{"formula": "As2Br3Cd4", "sg": "Pa-3, cubic", "measured": "volume 27.95 Å³/atom (150 K, diffraction)", "xc": "SCAN", "volume [Å³/atom]": 28}
{"formula": "Ba2BiFeS5", "sg": "Pnma, orthorhombic", "measured": "volume 26.52 Å³/atom (293 K, diffraction)", "xc": "PBE0", "volume [Å³/atom]": 27}
{"formula": "vacancy-ordered double perovskite Br6Rb2Te", "xc": "BEEF-vdW", "volume [Å³/atom]": 39}
{"formula": "half-Heusler CoSnTi", "measured": "volume 17.97 Å³/atom (diffraction)", "xc": "PBE0", "volume [Å³/atom]": 18}
{"formula": "Ge2Hf3", "sg": "P4/mbm, tetragonal", "xc": "OFR2", "volume [Å³/atom]": 18}
{"formula": "rock-salt IK", "measured": "volume 44.09 Å³/atom (diffraction)", "xc": "DFT-PBE", "volume [Å³/atom]": 46}
{"formula": "Cs2CuNbSe4", "sg": "Fddd, orthorhombic", "measured": "volume 33.39 Å³/atom (293 K, diffraction)", "xc": "revPBE", "volume [Å³/atom]": 39}
{"formula": "hemimorphite (Zn4Si2O7(OH)2·H2O)", "measured": "volume 11.48 Å³/atom (diffraction)", "xc": "HSEsol", "volume [Å³/atom]": 11}
{"formula": "L21 Ni2SnZr", "measured": "volume 15.38 Å³/atom (diffraction)", "xc": "optB86b-vdW", "volume [Å³/atom]": 15}
{"formula": "PrFe4P12", "sg": "Im-3", "measured": "volume 14.03 Å³/atom (diffraction)", "xc": "r2SCAN+D3", "volume [Å³/atom]": 14}
{"formula": "Cl4W", "sg": "C2/m, monoclinic", "xc": "revPBE", "volume [Å³/atom]": 39}
{"formula": "UAs2", "sg": "P4/nmm", "measured": "volume 21.15 Å³/atom (diffraction)", "xc": "vdW-DF-cx", "volume [Å³/atom]": 20}
{"formula": "CsO3V", "sg": "Pbcm, orthorhombic", "measured": "volume 19.11 Å³/atom (diffraction)", "xc": "revPBE", "remark": "it relaxed far from the starting structure", "volume [Å³/atom]": 27}
{"formula": "Ge3La5", "sg": "P63/mcm, hexagonal", "xc": "DFT-HSE06", "volume [Å³/atom]": 31}
{"formula": "CdO3Si", "sg": "P21/c, monoclinic", "measured": "volume 12.62 Å³/atom (293 K, diffraction)", "xc": "optB86b-vdW", "volume [Å³/atom]": 13}
{"formula": "La3Se4", "sg": "I-43d", "measured": "volume 26.45 Å³/atom (diffraction)", "xc": "r2SCANh", "volume [Å³/atom]": 27}
{"formula": "D03 Fe3Ga", "sg": "Fm-3m", "measured": "Fe3Ga (Pm-3m): volume 12.45 Å³/atom (diffraction)", "xc": "revPBE", "volume [Å³/atom]": 12}
{"formula": "KAl3(SO4)2(OH)6", "sg": "R-3m", "measured": "volume 9.42 Å³/atom (diffraction)", "xc": "HSE06+D3", "volume [Å³/atom]": 9}
{"formula": "Nb5Si3", "sg": "I4/mcm", "measured": "volume 16.03 Å³/atom (diffraction)", "xc": "DFT-PBE", "volume [Å³/atom]": 16}
{"formula": "PYb", "sg": "Fm-3m, cubic", "measured": "volume 21.39 Å³/atom (diffraction)", "xc": "PBE0", "volume [Å³/atom]": 22}
{"formula": "Cs2AgInCl6 double perovskite", "sg": "Fm-3m", "measured": "volume 28.68 Å³/atom (213 K, diffraction)", "xc": "revPBE", "volume [Å³/atom]": 32}
{"formula": "lacunar spinel GaV4Se8", "sg": "F-43m", "measured": "volume 20.02 Å³/atom (diffraction)", "xc": "r2SCAN+D4", "volume [Å³/atom]": 20}
{"formula": "brownmillerite-type Co2O5Sr2", "sg": "Ima2, orthorhombic", "measured": "volume 13.36 Å³/atom (diffraction)", "xc": "optB86b-vdW", "volume [Å³/atom]": 13}
{"formula": "δ-CsI3Pb", "sg": "Pnma, orthorhombic", "measured": "volume 44.51 Å³/atom (295 K, diffraction)", "xc": "r2SCAN+rVV10", "volume [Å³/atom]": 44}